## HfGa2MgO6 [R3]
HSE06 hybrid DFT results
formation energy per atom: -2.56 eV atom⁻¹

## ordered CaMg2Te1.5S1.5 [C2/m]
r2SCAN meta-GGA results
hole eff. mass (directional harmonic avg.): 0.438 m₀
Voigt–Reuss–Hill shear modulus: 28.71 GPa
E_VRH: 71.37 GPa
highest Γ-point phonon frequency of the simulation cell: 320.2 cm^-1
enthalpy of mixing ΔH_mix from the P-3m1 end members CaMg2S3 and CaMg2Te3: 88.15 meV/atom
ν_H: 0.243

## Ba2AgAs [R-3m]
DFT-LDA results
remark: doubtful: it includes the strain energy of another functional's geometry
formation energy per atom: -0.58 eV atom⁻¹

## MgZn5S6 [Pmm2]
HSE06 hybrid DFT results
calculated bandgap energy: 3.51 eV

## VAg3Te4 [P-43m], +2% isotropic strain within the (110) plane
HSE06 hybrid DFT results
V/N: 35.0 Å³/atom

## Sn2HfSiO8 [I-4m2]
r2SCAN meta-GGA results
V/N: 11.9 Å³/atom

## Pb2Cs2O3 [I213]
DSH+SOC results
calculated bandgap energy: 2.65 eV

## Hg5MgSe4Te2 [P3m1], -1% isotropic strain within the (0001) plane
PET-MAD-S 1.6 (machine-learned potential) results
E_strain: 1.502 meV/atom
mean in-plane stress (negative in compression): -0.772 GPa

## Tl2YLuTe3S [Pm], lattice fixed to that of LaYTl2Te3S
DFT (PBEsol) results
remark: without LO-TO splitting
top zone-centre optical mode: 221 cm^-1

## AlK2H5 [P4/mmm]
r2SCAN meta-GGA results
ε(0): 6.4

## TiIr7 [Fm-3m]
HSE06 hybrid DFT results
calculated bandgap energy: 0.00 eV

## InHfS [P4/nmm]
rev-vdW-DF2 results
formation energy per atom: -0.81 eV atom⁻¹

## AgC2N3 (silver(I) dicyanamide) [Cmcm]
MACE-MPA-0+D3(BJ) (machine-learned potential) results
remark: doubtful: it relaxed to a cell whose proportions differ from the given one's by over 8%
minimum optical phonon frequency ω_min at the Γ point (imaginary modes negative): 16.94 cm^-1

## CaCo2O6 [P-31m], +0.75% uniaxial strain along [11-20]
PBEsol+DMFT results
largest lasting magnetic moment of any d shell in the paramagnetic regime: 1.400 μ_B
largest instantaneous d-electron local moment: 2.001 μ_B
effective mass enhancement: 2.810

## hexagonal gallium monotelluride [P63/mmc]
DFT-LDA results
remark: without LO-TO splitting
top zone-centre optical mode: 291 cm^-1
experiment: GaTe (P63/mmc): highest zone-centre phonon = 287 cm⁻¹ (by Raman spectroscopy, on a film)

## ordered InSn0.5Ge0.5Se2 [P2/m]
r2SCAN meta-GGA results
remark: without LO-TO splitting
top zone-centre optical mode: 150 cm^-1

## AlIrRuTa [Pmmm], lattice fixed to that of TaRuIrCo
HSE06 hybrid DFT results
density of electronic states g(E) within roughly 0.2 eV on either side of the Fermi level: 0.477 states/eV per atom
⟨v_F⟩: 5.821 10⁵ m/s

## LiI (lithium iodide) [P-3m1], +1% [1-100] uniaxial strain
rev-vdW-DF2 results
V/N: 32.8 Å³/atom
experiment: unstrained LiI (Fm-3m): volume = 27.00 Å³/atom (diffraction)

## NbCaBa2O6 [C2/m], -1.5% [100] uniaxial strain
PET-MAD-S 1.6 (machine-learned potential) results
remark: without LO-TO splitting
top zone-centre optical mode: 758 cm^-1

## ordered Al0.25Sc0.25In0.5N [Cmmm]
r2SCAN meta-GGA results
effective mass of electrons: 0.18 m₀

## MgRbSb [P4/nmm]
DFT-LDA results
minimum optical phonon frequency ω_min at the Γ point (imaginary modes negative): 63.82 cm^-1

## NaLiCa2AsP [Pmm2], 1 + 1 superlattice
HSE06 hybrid DFT results
calculated bandgap energy: 2.37 eV

## BaRbSbCl6 [P312]
DFT (PBEsol) results
formation energy per atom: -1.72 eV atom⁻¹

## HfTiSb [I4mm]
r2SCAN meta-GGA results
V/N: 20.0 Å³/atom